Calculated properties

compound	symmetry	system	method	result	experiment
K2Ba2ZrSb2Te2	P2_1/c	temperature: 300	Boltzmann equation in PET-MAD, on a structure that the potential relaxed and DFT didn't	MLIP-BTE ⟨κ_lat⟩ at room temperature 0.33 W/m·K; lattice thermal conductivity along the most conductive direction at room temperature from the Boltzmann transport equation with a machine-learned potential 0.45 W/m·K; smallest eigenvalue of κ_lat (ML potential, phonon BTE, T = 300 K) 0.26 W/m·K; κ_L,max/κ_L,min at room temperature (MLIP, BTE) 1.72; average isotopically pure lattice thermal conductivity at room temperature (BTE, machine-learning potential) 0.34 W/m·K; MLIP-BTE average phonon linewidth normalized by frequency at room temperature 4.02 %	-
ZnBe4S5 (zinc beryllium sulfide)	I-4	temperature: 300	Boltzmann equation in PET-MAD, on a structure that the potential relaxed and DFT didn't	MLIP-BTE ⟨κ_lat⟩ at room temperature 29.91 W/m·K; lattice thermal conductivity along the most conductive direction at room temperature from the Boltzmann transport equation with a machine-learned potential 30.72 W/m·K; smallest eigenvalue of κ_lat (ML potential, phonon BTE, T = 300 K) 28.29 W/m·K; κ_L,max/κ_L,min at room temperature (MLIP, BTE) 1.09; average isotopically pure lattice thermal conductivity at room temperature (BTE, machine-learning potential) 31.29 W/m·K; MLIP-BTE average phonon linewidth normalized by frequency at room temperature 0.47 %	-
Au2InAlTe4 (gold indium aluminum telluride)	I222	temperature: 300	Boltzmann equation in PET-MAD, on a structure that the potential relaxed and DFT didn't	MLIP-BTE ⟨κ_lat⟩ at room temperature 1.04 W/m·K; lattice thermal conductivity along the most conductive direction at room temperature from the Boltzmann transport equation with a machine-learned potential 1.42 W/m·K; smallest eigenvalue of κ_lat (ML potential, phonon BTE, T = 300 K) 0.33 W/m·K; κ_L,max/κ_L,min at room temperature (MLIP, BTE) 4.37; average isotopically pure lattice thermal conductivity at room temperature (BTE, machine-learning potential) 1.04 W/m·K; MLIP-BTE average phonon linewidth normalized by frequency at room temperature 3.88 %	-
MgHgZn2S4 (magnesium mercury zinc sulfide)	I-42m	temperature: 300	Boltzmann equation in PET-MAD, on a structure that the potential relaxed and DFT didn't	MLIP-BTE ⟨κ_lat⟩ at room temperature 3.37 W/m·K; lattice thermal conductivity along the most conductive direction at room temperature from the Boltzmann transport equation with a machine-learned potential 3.78 W/m·K; smallest eigenvalue of κ_lat (ML potential, phonon BTE, T = 300 K) 2.56 W/m·K; κ_L,max/κ_L,min at room temperature (MLIP, BTE) 1.47; average isotopically pure lattice thermal conductivity at room temperature (BTE, machine-learning potential) 3.44 W/m·K; MLIP-BTE average phonon linewidth normalized by frequency at room temperature 1.97 %	-
BiFeO3 (bismuth iron oxide)	Pnma	temperature: 300	Boltzmann equation in PET-OMat, on a structure that the potential relaxed and DFT didn't	MLIP-BTE ⟨κ_lat⟩ at room temperature 2.32 W/m·K; average isotopically pure lattice thermal conductivity at room temperature (BTE, machine-learning potential) 2.32 W/m·K; MLIP-BTE average phonon linewidth normalized by frequency at room temperature 4.46 %; wave-like tunneling fraction of κ_L at room temperature from the Boltzmann transport equation with a machine learning potential 30.02 %; MLIP-BTE ratio of four-phonon to total scattering for heat-conducting modes at room temperature 6.5 %; phonon mean free path at which the normalized cumulative κ_L reaches 0.5 (BTE with an MLFF, T = 300 K) 40.9 nm	BiFeO3 (R3c): thermal conductivity = 2.17 W/(m K) (295 K, optothermal Raman thermometry)
BaGa(BO3)F2	P6_3/m	temperature: 300	Boltzmann equation in PET-MAD, on a structure that the potential relaxed and DFT didn't	MLIP-BTE ⟨κ_lat⟩ at room temperature 2.46 W/m·K; lattice thermal conductivity along the most conductive direction at room temperature from the Boltzmann transport equation with a machine-learned potential 2.53 W/m·K; smallest eigenvalue of κ_lat (ML potential, phonon BTE, T = 300 K) 2.42 W/m·K; κ_L,max/κ_L,min at room temperature (MLIP, BTE) 1.04; average isotopically pure lattice thermal conductivity at room temperature (BTE, machine-learning potential) 2.50 W/m·K; MLIP-BTE average phonon linewidth normalized by frequency at room temperature 2.60 %	-
La2Se3O10	C2/c	temperature: 300	Boltzmann equation in PET-MAD, on a structure that the potential relaxed and DFT didn't	MLIP-BTE ⟨κ_lat⟩ at room temperature 0.92 W/m·K; lattice thermal conductivity along the most conductive direction at room temperature from the Boltzmann transport equation with a machine-learned potential 1.12 W/m·K; smallest eigenvalue of κ_lat (ML potential, phonon BTE, T = 300 K) 0.66 W/m·K; κ_L,max/κ_L,min at room temperature (MLIP, BTE) 1.70; average isotopically pure lattice thermal conductivity at room temperature (BTE, machine-learning potential) 0.93 W/m·K; MLIP-BTE average phonon linewidth normalized by frequency at room temperature 4.68 %	-
KZnAs (potassium zinc arsenide)	P6_3/mmc	temperature: 300	Boltzmann equation in PET-MAD, on a structure that the potential relaxed and DFT didn't	MLIP-BTE ⟨κ_lat⟩ at room temperature 4.79 W/m·K; lattice thermal conductivity along the most conductive direction at room temperature from the Boltzmann transport equation with a machine-learned potential 6.38 W/m·K; smallest eigenvalue of κ_lat (ML potential, phonon BTE, T = 300 K) 1.61 W/m·K; κ_L,max/κ_L,min at room temperature (MLIP, BTE) 3.96; average isotopically pure lattice thermal conductivity at room temperature (BTE, machine-learning potential) 4.89 W/m·K; MLIP-BTE average phonon linewidth normalized by frequency at room temperature 1.51 %	-
VSbO4	P-4	temperature: 300, grain: 50	Boltzmann equation in PET-OMat, on a structure that the potential relaxed and DFT didn't	MLIP-BTE ⟨κ_lat⟩ at room temperature 13.14 W/m·K; lattice thermal conductivity along the most conductive direction at room temperature from the Boltzmann transport equation with a machine-learned potential 14.72 W/m·K; smallest eigenvalue of κ_lat (ML potential, phonon BTE, T = 300 K) 12.36 W/m·K; κ_L,max/κ_L,min at room temperature (MLIP, BTE) 1.19; average isotopically pure lattice thermal conductivity at room temperature (BTE, machine-learning potential) 13.18 W/m·K; MLIP-BTE average phonon linewidth normalized by frequency at room temperature 0.94 %	-
LiCu2TaS4 (lithium copper tantalum sulfide)	P-42m	temperature: 300	Boltzmann equation in PET-MAD, on a structure that the potential relaxed and DFT didn't	MLIP-BTE ⟨κ_lat⟩ at room temperature 5.00 W/m·K; lattice thermal conductivity along the most conductive direction at room temperature from the Boltzmann transport equation with a machine-learned potential 6.54 W/m·K; smallest eigenvalue of κ_lat (ML potential, phonon BTE, T = 300 K) 1.91 W/m·K; κ_L,max/κ_L,min at room temperature (MLIP, BTE) 3.42; average isotopically pure lattice thermal conductivity at room temperature (BTE, machine-learning potential) 5.02 W/m·K; MLIP-BTE average phonon linewidth normalized by frequency at room temperature 3.68 %	-
CaLu2Be2As4 (calcium lutetium beryllium arsenide)	R-3m	temperature: 300	Boltzmann equation in PET-MAD, on a structure that the potential relaxed and DFT didn't	MLIP-BTE ⟨κ_lat⟩ at room temperature 9.72 W/m·K; lattice thermal conductivity along the most conductive direction at room temperature from the Boltzmann transport equation with a machine-learned potential 11.54 W/m·K; smallest eigenvalue of κ_lat (ML potential, phonon BTE, T = 300 K) 6.10 W/m·K; κ_L,max/κ_L,min at room temperature (MLIP, BTE) 1.89; average isotopically pure lattice thermal conductivity at room temperature (BTE, machine-learning potential) 9.78 W/m·K; MLIP-BTE average phonon linewidth normalized by frequency at room temperature 0.68 %	-
CuIn2PS2	P-4m2	temperature: 300	Boltzmann equation in PET-MAD, on a structure that the potential relaxed and DFT didn't	MLIP-BTE ⟨κ_lat⟩ at room temperature 7.91 W/m·K; lattice thermal conductivity along the most conductive direction at room temperature from the Boltzmann transport equation with a machine-learned potential 8.78 W/m·K; smallest eigenvalue of κ_lat (ML potential, phonon BTE, T = 300 K) 6.19 W/m·K; κ_L,max/κ_L,min at room temperature (MLIP, BTE) 1.42; average isotopically pure lattice thermal conductivity at room temperature (BTE, machine-learning potential) 7.95 W/m·K; MLIP-BTE average phonon linewidth normalized by frequency at room temperature 1.79 %	-
MoO3 (molybdenum oxide)	P2_1/c	temperature: 300	Boltzmann equation in PET-MAD, on a structure that the potential relaxed and DFT didn't	MLIP-BTE ⟨κ_lat⟩ at room temperature 4.82 W/m·K; lattice thermal conductivity along the most conductive direction at room temperature from the Boltzmann transport equation with a machine-learned potential 5.59 W/m·K; smallest eigenvalue of κ_lat (ML potential, phonon BTE, T = 300 K) 4.00 W/m·K; κ_L,max/κ_L,min at room temperature (MLIP, BTE) 1.40; average isotopically pure lattice thermal conductivity at room temperature (BTE, machine-learning potential) 4.85 W/m·K; MLIP-BTE average phonon linewidth normalized by frequency at room temperature 2.02 %	-
InGa2N3 (indium gallium nitride)	Imm2	temperature: 300	Boltzmann equation in PET-MAD, on a structure that the potential relaxed and DFT didn't	MLIP-BTE ⟨κ_lat⟩ at room temperature 77.61 W/m·K; lattice thermal conductivity along the most conductive direction at room temperature from the Boltzmann transport equation with a machine-learned potential 96.66 W/m·K; smallest eigenvalue of κ_lat (ML potential, phonon BTE, T = 300 K) 64.88 W/m·K; κ_L,max/κ_L,min at room temperature (MLIP, BTE) 1.49; average isotopically pure lattice thermal conductivity at room temperature (BTE, machine-learning potential) 84.79 W/m·K; MLIP-BTE average phonon linewidth normalized by frequency at room temperature 0.20 %	-
BaSn2Ta4O13 (barium tin tantalum oxide)	Cm	temperature: 300	Boltzmann equation in PET-MAD, on a structure that the potential relaxed and DFT didn't	MLIP-BTE ⟨κ_lat⟩ at room temperature 1.51 W/m·K; lattice thermal conductivity along the most conductive direction at room temperature from the Boltzmann transport equation with a machine-learned potential 1.85 W/m·K; smallest eigenvalue of κ_lat (ML potential, phonon BTE, T = 300 K) 1.23 W/m·K; κ_L,max/κ_L,min at room temperature (MLIP, BTE) 1.51; average isotopically pure lattice thermal conductivity at room temperature (BTE, machine-learning potential) 1.51 W/m·K; MLIP-BTE average phonon linewidth normalized by frequency at room temperature 4.72 %	-
Mg6As3P	P-3m1	temperature: 300	Boltzmann equation in PET-MAD, on a structure that the potential relaxed and DFT didn't	MLIP-BTE ⟨κ_lat⟩ at room temperature 1.72 W/m·K; lattice thermal conductivity along the most conductive direction at room temperature from the Boltzmann transport equation with a machine-learned potential 1.78 W/m·K; smallest eigenvalue of κ_lat (ML potential, phonon BTE, T = 300 K) 1.69 W/m·K; κ_L,max/κ_L,min at room temperature (MLIP, BTE) 1.05; average isotopically pure lattice thermal conductivity at room temperature (BTE, machine-learning potential) 1.74 W/m·K; MLIP-BTE average phonon linewidth normalized by frequency at room temperature 4.47 %	-
CsK2GaOS2	P21/c	temperature: 300	Boltzmann equation in PET-MAD, on a structure that the potential relaxed and DFT didn't	MLIP-BTE ⟨κ_lat⟩ at room temperature 0.44 W/m·K; lattice thermal conductivity along the most conductive direction at room temperature from the Boltzmann transport equation with a machine-learned potential 0.51 W/m·K; smallest eigenvalue of κ_lat (ML potential, phonon BTE, T = 300 K) 0.37 W/m·K; κ_L,max/κ_L,min at room temperature (MLIP, BTE) 1.38; average isotopically pure lattice thermal conductivity at room temperature (BTE, machine-learning potential) 0.44 W/m·K; MLIP-BTE average phonon linewidth normalized by frequency at room temperature 6.57 %	-
Ag3Ga3Te2O12	Ia-3d	temperature: 300	Boltzmann equation in PET-MAD, on a structure that the potential relaxed and DFT didn't	MLIP-BTE ⟨κ_lat⟩ at room temperature 2.60 W/m·K; lattice thermal conductivity along the most conductive direction at room temperature from the Boltzmann transport equation with a machine-learned potential 2.60 W/m·K; smallest eigenvalue of κ_lat (ML potential, phonon BTE, T = 300 K) 2.60 W/m·K; κ_L,max/κ_L,min at room temperature (MLIP, BTE) 1.00; average isotopically pure lattice thermal conductivity at room temperature (BTE, machine-learning potential) 2.61 W/m·K; MLIP-BTE average phonon linewidth normalized by frequency at room temperature 2.80 %	-
SrAl2Ge2 (strontium aluminum germanide)	Pnma	temperature: 300	Boltzmann equation in PET-MAD, on a structure that the potential relaxed and DFT didn't	MLIP-BTE ⟨κ_lat⟩ at room temperature 3.53 W/m·K; lattice thermal conductivity along the most conductive direction at room temperature from the Boltzmann transport equation with a machine-learned potential 5.58 W/m·K; smallest eigenvalue of κ_lat (ML potential, phonon BTE, T = 300 K) 2.29 W/m·K; κ_L,max/κ_L,min at room temperature (MLIP, BTE) 2.43; average isotopically pure lattice thermal conductivity at room temperature (BTE, machine-learning potential) 3.65 W/m·K; MLIP-BTE average phonon linewidth normalized by frequency at room temperature 1.02 %	-
Ge2Te3	R-3	temperature: 300	Boltzmann equation in PET-MAD, on a structure that the potential relaxed and DFT didn't	MLIP-BTE ⟨κ_lat⟩ at room temperature 0.96 W/m·K; lattice thermal conductivity along the most conductive direction at room temperature from the Boltzmann transport equation with a machine-learned potential 1.29 W/m·K; smallest eigenvalue of κ_lat (ML potential, phonon BTE, T = 300 K) 0.30 W/m·K; κ_L,max/κ_L,min at room temperature (MLIP, BTE) 4.24; average isotopically pure lattice thermal conductivity at room temperature (BTE, machine-learning potential) 0.98 W/m·K; MLIP-BTE average phonon linewidth normalized by frequency at room temperature 1.79 %	-
KInSb4 (potassium indium antimonide)	Pnma	temperature: 300	Boltzmann equation in PET-MAD, on a structure that the potential relaxed and DFT didn't	MLIP-BTE ⟨κ_lat⟩ at room temperature 1.09 W/m·K; lattice thermal conductivity along the most conductive direction at room temperature from the Boltzmann transport equation with a machine-learned potential 2.17 W/m·K; smallest eigenvalue of κ_lat (ML potential, phonon BTE, T = 300 K) 0.50 W/m·K; κ_L,max/κ_L,min at room temperature (MLIP, BTE) 4.33; average isotopically pure lattice thermal conductivity at room temperature (BTE, machine-learning potential) 1.09 W/m·K; MLIP-BTE average phonon linewidth normalized by frequency at room temperature 2.10 %	-
Sc2NiCuSnSb	Pmm2	temperature: 300	Boltzmann equation in PET-MAD, on a structure that the potential relaxed and DFT didn't	MLIP-BTE ⟨κ_lat⟩ at room temperature 7.67 W/m·K; lattice thermal conductivity along the most conductive direction at room temperature from the Boltzmann transport equation with a machine-learned potential 8.07 W/m·K; smallest eigenvalue of κ_lat (ML potential, phonon BTE, T = 300 K) 7.33 W/m·K; κ_L,max/κ_L,min at room temperature (MLIP, BTE) 1.10; average isotopically pure lattice thermal conductivity at room temperature (BTE, machine-learning potential) 7.85 W/m·K; MLIP-BTE average phonon linewidth normalized by frequency at room temperature 0.82 %	-
ZrSn3O8	Immm	temperature: 300	Boltzmann equation in PET-MAD, on a structure that the potential relaxed and DFT didn't	MLIP-BTE ⟨κ_lat⟩ at room temperature 28.39 W/m·K; lattice thermal conductivity along the most conductive direction at room temperature from the Boltzmann transport equation with a machine-learned potential 36.90 W/m·K; smallest eigenvalue of κ_lat (ML potential, phonon BTE, T = 300 K) 24.01 W/m·K; κ_L,max/κ_L,min at room temperature (MLIP, BTE) 1.54; average isotopically pure lattice thermal conductivity at room temperature (BTE, machine-learning potential) 29.53 W/m·K; MLIP-BTE average phonon linewidth normalized by frequency at room temperature 1.00 %	-
SrGeO3	Pm-3m	temperature: 300, grain: 20	Boltzmann equation in PET-MAD, on a structure that the potential relaxed and DFT didn't	MLIP-BTE ⟨κ_lat⟩ at room temperature 11.21 W/m·K; lattice thermal conductivity along the most conductive direction at room temperature from the Boltzmann transport equation with a machine-learned potential 11.21 W/m·K; smallest eigenvalue of κ_lat (ML potential, phonon BTE, T = 300 K) 11.21 W/m·K; κ_L,max/κ_L,min at room temperature (MLIP, BTE) 1.00; average isotopically pure lattice thermal conductivity at room temperature (BTE, machine-learning potential) 11.32 W/m·K; MLIP-BTE average phonon linewidth normalized by frequency at room temperature 2.70 %	-